Calculated properties

r2SCAN+D3(BJ) predicts that W4S5Se3 (Pm) (biaxial ε_∥ = +3%, (001) plane) has a maximum distance from Se to its first-shell neighbors of 2.553 Å and a strain perpendicular to the (001) plane of -1.158 %. DFT (PBE) gives a nanosheet of AsSbS3 (remark: doubtful) a conduction band minimum below the vacuum level of 5.14 eV. DFT (PBEsol) predicts that NbZr3C4 (R-3m) (biaxial ε_∥ = +1%, (0001) plane) has a DOS within ~0.2 eV of E_F of 0.272 states/eV per atom, a strain energy per atom of 3.865 meV atom⁻¹ and an average in-plane stress (tensile positive) of 5.163 GPa. PBE0@PBE predicts that SnAgKF6 (F-43m) has a calculated direct gap E_g,dir of 4.516 eV. DFT (PBE) predicts that SnGeO4 (Pnc2) has a minimum optical phonon frequency ω_min at the Γ point (imaginary modes negative) of 144.7 cm-1. GFN1-xTB (tight binding) gives rock-salt InN (Fm-3m) a Hill-averaged shear modulus G_H of 73.04 GPa, an E_VRH of 183.7 GPa, an energy relative to wurtzite of 125.4 meV atom⁻¹, a ν (Hill average) of 0.257, an isotropic aggregate V_P of 5.473 km s⁻¹ and a polycrystalline shear wave velocity of 3.129 km s⁻¹. DFT (PBEsol) gives K2TaNbO6 (P4/mmm) (+3.6% shear strain between [100] and [001]) (remark: without LO-TO splitting) a highest-frequency Γ mode without LO–TO splitting of 818 cm-1. PBE+D3(BJ) gives Ga4S3Se3 (P2/m) a V/N of 20.4 Å³ per atom. DFT (LDA) gives GeSn2 (I-4m2) a ΔH_f of 0.05 eV per atom. MACE-MPA-0 (machine-learned potential) predicts that RuS2 (P63/mmc) (remark: doubtful: it includes the strain energy of another functional's geometry) has a ΔE relative to the pyrite structure of 355.1 meV atom⁻¹. DFT (LDA) gives IrAgCuAl9 (P4mm) a DOS within ~0.4 eV of E_F of 0.337 states/eV per atom. PBE+rVV10L predicts that As (Pm-3m) has a V/N of 20.1 Å³ per atom. In experiments on As (R-3m), the volume is 21.52 Å³/atom (299 K, diffraction). PET-OMat-S (machine-learned potential) predicts that Sn4ZnPdY2 (P4/mmm) (remark: without LO-TO splitting) has a highest-frequency Γ mode without LO–TO splitting of 192 cm-1. hybrid DFT (HSE06) predicts that zinc-blende SnC (F-43m) has a calculated E_g of 1.61 eV. SCAN gives Al2Ti4CN (P-3m1) (in the Zr4Al2CN lattice) a DOS within ~0.2 eV of E_F of 0.463 states/eV per atom. MACE-MPA-0 (machine-learned potential) predicts that B2 GaRu (remark: without LO-TO splitting) has a highest-frequency Γ mode without LO–TO splitting of 179 cm-1. GFN1-xTB (tight binding) gives ZrSi5C6 (P31m) a single-crystal elastic constant C33 of 360.2 GPa, a single-crystal elastic constant C44 of 71.67 GPa, a ν (Hill average) of 0.298, an isotropic aggregate V_P of 9.271 km s⁻¹, a polycrystalline shear wave velocity of 4.969 km s⁻¹ and an elastic-constant Debye temperature T_D of 721.7 K. hybrid DFT (HSE06) gives In4PAs3 (P-4m2) a calculated direct gap E_g,dir of 0.431 eV. DFT (PBEsol) predicts that Mn3Fe (Pmmm) (remark: doubtful) has a density of 8.963 g/cm³, an average nearest-neighbor distance ⟨d_NN⟩ of 2.422 Å, a lattice parameter along the a axis of 2.434 Å, a cell parameter along the b axis of 3.442 Å, a lattice constant c of 4.879 Å and an avg. NN distance at the Mn site (12 neighbors) of 2.437 Å. MACE-MPA-0 (machine-learned potential) gives ZrHf2O6 (Immm) a ΔH_f of -3.59 eV per atom. rev-vdW-DF2 predicts that TlSbPF (R3m) (under uniaxial strain of +1.5% in the [1-100] direction) has a strain energy per atom of 0.697 meV atom⁻¹ and an axial stress under uniaxial loading (tensile positive) of 0.565 GPa. DFT (PBEsol) gives Ga2InAl5Sb2As6 (Pm) a ΔH_f of -0.28 eV per atom. PET-OMat-S (machine-learned potential) predicts that Ge5Si3 (P3m1) (biaxial ε_∥ = +1.2%, (0001) plane) has a strain energy per atom of 3.341 meV atom⁻¹ and an average in-plane stress (tensile positive) of 1.938 GPa. DFT (PBEsol) predicts that diamond-cubic Ge (Fd-3m) has a V/N of 23.0 Å³ per atom. As measured, it has a volume of 22.64 Å³/atom (298 K, diffraction).